Computed values

At the DFT (LDA) level, the (11-20) surface of Hg (P63/mmc) (11.4 Å film) shows an E_surf of 1.18 J/m^2.
According to rev-vdW-DF2, a sheet of rhombohedral GeSe (R3m) (1 layer) (remark: doubtful) has an electron affinity (EA) of 3.97 eV. In experiments on GeSe (Pnma), the electron affinity is 4.27 eV (ionisation energy less the band gap).
According to PET-OMat-S (machine-learned potential), the (11-20) face of TiCrSb2 (P-3m1, #164) (8.1 Å thick film) has an E_surf of 1.03 J/m^2.
At the WC+SOC level, the (111) face of Ru (Fm-3m, #225) (10.9 Å thick film) shows a DOS near EF (about ±0.2 eV) of 1.236 states/eV per atom.
At the PBE+D3(BJ) level, a freestanding sheet of Sb2SSeTe (R3m, #160) (2-layer-thick film) (remark: doubtful) shows an electron affinity (EA) of 5.51 eV.
According to DFT (LDA), MnCr2S4 (I41/amd, #141) (remark: doubtful: the moment doesn't fit the electron count, so bands are partly filled on this k-mesh) has a calculated energy separation between the highest filled and lowest empty states of 0.000 eV.
At the DFT-PBEsol level, Cl substituting for N (site 3 of 4) in WMoN2 (P3m1) (1 in 16) (remark: doubtful) shows an energy of substitution of 4.46 eV.
At the r2SCAN+D3(BJ) level, ZrSn3Se2S6 (C2/m, #12) shows a formation energy of -0.80 eV/atom.
At the DFT-PBEsol level, CaCdNi5Zn5 (P3m1, #156) shows a ρ_calc of 7.494 g/cc, an average distance from each atom to its closest neighbor of 2.512 Å, an a of 4.923 Å, a c of 8.159 Å, a mean Ca–neighbor distance (19 nearest neighbors) of 3.099 Å and a mean Cd–neighbor distance (19 nearest neighbors) of 3.112 Å.
According to DFT-PBE, Ga4AlP5 (I-4m2, #119) has an orientationally averaged effective hole mass (harmonic average) of 0.230 m₀.
According to HSE06@PBE, LaAgF4 (R-3m) has a calculated E_gap of 4.42 eV.
At the DFT-PBEsol level, substitutional chlorine on the tellurium site in a sheet of HfTeS2 (25% Cl doping) shows a thickness excluding van der Waals radii of 6.606 Å, a ⟨dNN⟩ (dopant site, 4-fold coordination) of 2.603 Å and a change in the in-plane area per atom of -1.154 %.
At the HSE06@PBE level, the (11-20) surface of Cd2MgSeTe2 (P3m1) (4.5 Å film) shows an ionisation energy of 6.20 eV.
According to PET-MAD-S 1.6 (machine-learned potential), substitutional cadmium on the gallium site (site 2 of 3) in Pt4AlGa7 (P-43m, #215) (1-in-28 replacement) has an energy of substitution of 0.57 eV.
According to SevenNet-l3i5 (machine-learned potential), the (110) face of In2NP (Pmc21, #26) (16.6 Å thick film) has an E_surf of 0.56 J/m^2.
According to r2SCAN+rVV10+SOC, substitutional chlorine on the nitrogen site (next to 6 Ti) in HfTi2N3 (P-3m1, #164) (1-in-12 replacement) has a DOS near EF (about ±0.4 eV) of 0.391 states/eV per atom.
At the DFT-PBEsol level, the (10-10) face of hexagonal Laves phase Be2Fe (10.8 Å thick film) shows a net magnetization of 0.64 Bohr magnetons per atom.
According to rVV10, a freestanding sheet of Cd2AsPSe6 (R3, #146) (2-layer-thick film) has an energy of cleavage of 0.37 J/m^2.
According to rev-vdW-DF2, W2HfMoSe8 (P1) has a formation energy of -0.67 eV/atom.
At the RPBE level, substitutional phosphorus on the silicon site (site 8 of 9) in GeSi9 (Cm, #8) (1-in-27 replacement) shows a calculated widest DOS gap near the Fermi level EF of 0.692 eV and a calculated energy separation between the highest filled and lowest empty states of 0.000 eV.
According to PBE+D3(BJ), a freestanding sheet of BiSbSeTe2 (Pm, #6) (2-layer-thick film) (remark: doubtful) has an electron affinity (EA) of 4.97 eV.
At the rVV10 level, a freestanding sheet of MoSeTe (P63mc, #186) (1 monolayer) shows a formation energy of -0.26 eV/atom.
According to DFT (r2SCAN), the (001) face of RhGe (Pnma, #62) (6.5 Å thick film) has a work function of 4.74 eV.
According to r2SCAN+D3(BJ), a neutral Se interstitial in 2H-NbSe2 (P63/mmc) (24-atom cell, Nb-rich) has an E_f of 3.22 eV.
At the PET-MAD-S 1.6 (machine-learned potential) level, NaBaIn3P4 (P-43m) shows a V/N of 29.0 Å³ per atom.
At the DFT (r2SCAN) level, a sheet of Zr2Sn2S5Se3 (remark: doubtful: it includes the strain energy of another functional's geometry) shows a formation energy of -1.03 eV/atom.
According to DFT (r2SCAN), Pb substituting for Ge in MoGeSi (I4mm) (1 in 9) has a DOS near EF (about ±0.4 eV) of 0.159 states/eV per atom.
At the SevenNet-0 (machine-learned potential) level, the (10-10) face of AuZnGa (P-62m, #189) (6.3 Å thick film) shows an E_surf of 0.61 J/m^2.
At the DFT-PBEsol level, GeSiO4 (Cmmm, #65) (biaxial ε∥ = -1.5% on (001) ≡ {001}_tet) shows an a of 5.971 Å, a length of lattice vector b of 6.037 Å and a c of 2.807 Å.
According to DFT (LDA), TiIrSi2 (P21/m, #11) has a DOS near EF (about ±0.2 eV) of 0.546 states/eV per atom.
At the PET-MAD-S 1.6 (machine-learned potential) level, a neutral vacant platinum site in PtPdTe4 (P21/c, #14) (vs. pure elements, 24 atoms/cell) shows an E_f of 0.40 eV.
At the DFT-PBEsol level, the (100) face of CuSe2 (Pnnm, #58) (15.0 Å thick film) shows a DOS near EF (about ±0.2 eV) of 0.444 states/eV per atom.